Compound; Symmetry; Case; experiment; Functional; Remark; Result
rock-salt HfC; -; -; density 12.7 g/cm³ (ceramic, 298 K), a = 4.641 Å; GGA-PBE; -; "density 12.61 g/cm³; mean distance to the nearest neighbour 2.324 Å; lattice constant a 4.647 Å; mean distance from the C site to its 6 nearest neighbours 2.324 Å"
Rb3NbO8; I-42m; -; a = 7.061, c = 8.063 Å (single crystal, single-crystal X-ray diffraction); GGA-PBE; -; "density 3.719 g/cm³; mean distance to the nearest neighbour 1.895 Å; lattice constant a 7.182 Å; lattice constant c 8.264 Å; mean distance from the Rb site to its first shell of neighbours 2.925 Å"
Al3As2Sb; C222; -; -; r²SCAN; -; "density 3.909 g/cm³; mean distance to the nearest neighbour 2.504 Å; lattice constant a 5.847 Å; lattice constant b 17.52 Å; lattice constant c 5.849 Å"
ordered YGa₀.₅Al₀.₅N₂; Imma, #74; ordered, space group Imma, 62% unlike pairs; -; GGA-PBEsol; -; "density 5.793 g/cm³; mean distance to the nearest neighbour 2.199 Å; lattice constant a 6.507 Å; lattice constant b 9.047 Å; lattice constant c 6.439 Å"
Sc5YN6; C2/m; -; -; GGA-PBEsol; -; "density 4.715 g/cm³; mean distance to the nearest neighbour 2.234 Å; lattice constant a 16.66 Å; lattice constant b 3.208 Å; lattice constant c 5.560 Å; β of the conventional cell 109.5 °"
Li₂BaMgP₂O₈; P3̄m1, #164; -; -; GGA-PBEsol; -; "density 3.671 g/cm³; mean distance to the nearest neighbour 1.713 Å; lattice constant a 5.301 Å; lattice constant c 6.793 Å; mean distance from the Li site to its first shell of neighbours 1.903 Å"
2H-SiC; P6₃mc, #186; 10 GPa; SiC (2H wurtzite, P63mc) at ambient pressure: density 3.2 g/cm³ (single crystal, X-ray density, X-ray diffraction); GGA-PBE; -; "density 3.293 g/cm³; mean distance to the nearest neighbour 1.869 Å; shortest distance from Si to another atom 1.869 Å"
BaPbHf₂O₆; P4/mmm, #123; -; -; GGA-PBE; -; "density 9.085 g/cm³; mean distance to the nearest neighbour 2.256 Å; lattice constant a 4.178 Å; lattice constant c 8.350 Å; mean distance from the Hf site to its 6 nearest neighbours 2.089 Å"
Hf₂Si; R3̄m, #166; -; Hf2Si (I4/mcm): density 11.685 g/cm³ (X-ray); GGA-PBE; -; "density 10.16 g/cm³; mean distance to the nearest neighbour 2.604 Å; lattice constant a 3.749 Å; lattice constant c 15.50 Å; mean distance from the Hf site to its 3 nearest neighbours 2.604 Å"
cubic perovskite CaRuO₃; -; -; -; GGA-PBE; -; "density 5.215 g/cm³; mean distance to the nearest neighbour 2.122 Å; lattice constant a 3.920 Å; mean distance from the Ca site to its 12 nearest neighbours 2.772 Å"
Ge₃As₄; I4̄3d, #220; -; -; r²SCAN; -; "density 5.298 g/cm³; mean distance to the nearest neighbour 2.474 Å; lattice constant a 8.658 Å; shortest distance from Ge to another atom 2.474 Å"
alpha-Sr2VO4; I4/mmm; -; a = 3.839, c = 12.548 Å (powder, 305 K, synchrotron XRD); GGA-PBEsol; doubtful; "density 5.353 g/cm³; mean distance to the nearest neighbour 2.083 Å; lattice constant a 3.792 Å; lattice constant c 12.52 Å; mean distance from the V site to its 6 nearest neighbours 1.921 Å"